At the AM05 level, the (010) facet of monoclinic Ba1 Bi1 Cu1 Se3 [No. 11] (8.3 Å thick) shows a theoretical E_g^dir of 1.161 eV.

According to HISS, the (010) facet of monoclinic Au1 Na1 Se2 [No. 14] (8.4 Å thick) has a theoretical E_g^dir of 0.941 eV.

At the HSE06 level, the (11-20) facet of rhombohedral O1 Si1 Y1 [No. 166] (3.8 Å thick) shows a theoretical E_g^dir of 0.836 eV.

At the HSE06@PBE level, the (110) facet of antifluorite Li2S (16.1 Å thick) shows a theoretical E_g^dir of 4.474 eV.

At the HISS level, the (11-20) facet of rhombohedral B1 Ga4 P5 [No. 160] (5.6 Å thick) shows a theoretical E_g^dir of 0.981 eV.

At the r2SCAN level, the (010) surface of SrZrPdTe3 [P21/m] (4.1 Å film) shows a theoretical E_g^dir of 0.897 eV.

Experiment gives Ba2ThS6 (P42/nmc) a band gap of 2.46 eV (optical measurement). At the HISS level, Ba2ThS6 [P42/nmc] shows a theoretical E_g^dir of 2.889 eV.

According to HSE06, the (001) surface of MgV2O6 [C2/c] (8.1 Å film) has a theoretical E_g^dir of 4.562 eV.

At the HLE17 level, hexagonal B1 C1 Na1 [No. 194] shows a theoretical E_g^dir of 1.751 eV.

At the LDA level, a sheet of GaCl [C2/m] (1 layer) shows a theoretical E_g^dir of 0.657 eV.

According to HSE12s, the (100) facet of tetragonal Bi1 Cs1 Mg1 [No. 129] (7.5 Å thick) has a theoretical E_g^dir of 0.934 eV.

According to LDA, a two-dimensional crystal of trigonal C1 F2 Sc2 [No. 164] (N = 4 layers) has a theoretical E_g^dir of 1.317 eV.

According to HSE06, the (010) facet of monoclinic Au1 Cs2 Cu1 Se2 [No. 12] (10.8 Å thick) has a theoretical E_g^dir of 1.824 eV.

At the HISS level, the (100) surface of CdHg2Te3 [I-4m2] (9.2 Å film) shows a theoretical E_g^dir of 1.722 eV.

At the HSE06 level, the (010) facet of monoclinic Ba2BiSbO6 (6.0 Å thick) shows a theoretical E_g^dir of 3.786 eV.

As measured, bulk C1 Si1 (3C, F-43m) has a smallest direct gap of 6.0 eV (298 K). According to HSE06, a two-dimensional crystal of rhombohedral C1 Si1 [No. 160] (1L) has a theoretical E_g^dir of 3.394 eV and a directional harmonic mean hole mass ⟨1/m_h*⟩⁻¹ of 0.469 m_e.

According to mBEEF, the (110) facet of orthorhombic Al1 La1 Lu2 O6 [No. 31] (9.3 Å thick) has a theoretical E_g^dir of 2.806 eV.

Measurements on InSe (P-6m2) find an optical gap of 1.9 eV (film, 2 layers, 300 K, photoluminescence). At the PBEsol+D3(BJ) level, a two-dimensional crystal of ε-InSe [No. 187] (N = 2 layers) shows a theoretical E_g^dir of 1.067 eV.

Experiment gives La1 O3 Sc1 (Pnma) a band gap of 6.0 eV (onset of optical conductivity). At the HISS level, hexagonal La1 O3 Sc1 [No. 187] shows a theoretical E_g^dir of 4.085 eV.

At the HISS level, the (010) facet of monoclinic Mg1 Pb3 S3 Se1 [No. 8] (4.1 Å thick) shows a theoretical E_g^dir of 3.152 eV.

According to HSE06, monoclinic Ga2 Ge1 Mg1 O6 [No. 15] has a theoretical E_g^dir of 4.112 eV.

At the HSE12s level, the (11-20) facet of rhombohedral Cd1 Hg4 Se2 Te3 [No. 160] (4.5 Å thick) shows a theoretical E_g^dir of 2.021 eV.

At the HISS level, the (100) facet of tetragonal Br1 K3 O1 [No. 127] (10.9 Å thick) shows a theoretical E_g^dir of 2.038 eV.

According to HSE12s, a sheet of Hf3S2Se2Te2 [C2] (2 layers) has a theoretical E_g^dir of 1.607 eV.

According to HSE06, the (110) facet of orthorhombic Au1 Ba1 Sc1 Te3 [No. 63] (12.5 Å thick) (remark: doubtful: the cells may differ in a second way, such as a distortion that only some of them made, so their differences needn't come from the stated change) has a theoretical E_g^dir of 1.640 eV.

At the PBEsol level, the (010) facet of orthorhombic Hg1 Te3 Zn2 [No. 44] (6.6 Å thick) shows a theoretical E_g^dir of 1.335 eV.

At the HISS level, the (010) surface of In4GaAs2Sb3 [Imm2] (8.9 Å film) shows a theoretical E_g^dir of 1.046 eV.

According to HSE03, the (001) facet of monoclinic Al1 Nb1 O4 [No. 13] (4.9 Å thick) has a theoretical E_g^dir of 3.910 eV.

According to HSE06+D3, monoclinic Pt1 S2 Se2 Sn1 [No. 12] has a theoretical E_g^dir of 1.885 eV and a median energy of optical excitations of 4.769 eV.

At the HSE06 level, the (100) facet of orthorhombic Br1 F2 K1 Pb1 [No. 63] (8.9 Å thick) shows a theoretical E_g^dir of 5.000 eV.

According to HISS, monoclinic Ag1 F1 O1 [No. 12] (remark: doubtful) has a theoretical E_g^dir of 1.631 eV.

According to HSE06, a two-dimensional crystal of hexagonal Te2 W1 [No. 187] (N = 3 layers) has a theoretical E_g^dir of 1.420 eV.